r2SCAN run on tetragonal BaTiO3 (P4mm) finished: energy of formation = -3.5 eV per atom [experimental value: formation enthalpy -1660 kJ/mol (298 K, Barin's thermochemical tables)]
revTPSS run on Y3Ir2AgIn3 (P-62m, no. 189) finished: volume = 21 Å³ per atom
GLLB-SC run on NaTaO3 (Cmmm, no. 65) finished: mean electron mass = 0.64 electron masses
HSE06+D3 run on C4H10F4PbS2 (P21/c, no. 14) finished: calculated smallest direct gap = 3.880 eV
r2SCAN run on Ta3Zr2CN4 (P3m1) finished: density of states within about 0.2 eV of the Fermi level = 0.508 states/eV per atom
r2SCAN run on La5Ag4Sn (P4/mmm, no. 123), shear strain of +1.12% between the [110] and [001] directions finished: density of states within about 0.2 eV of the Fermi level = 0.895 states/eV per atom, energy relative to the unstrained cell = 0.214 meV/atom, shear stress = 0.223 GPa
PBEsol run on YGaF6 (Fm-3m, no. 225) finished: mean electron mass = 0.61 electron masses
r2SCAN run on ordered LaIr2Ge0.5Si1.5 (P-4m2, no. 115), under biaxial strain of -3.6% in the (001) plane, other dimensions fixed (remark: doubtful) finished: density of states within about 0.2 eV of the Fermi level = 0.512 states/eV per atom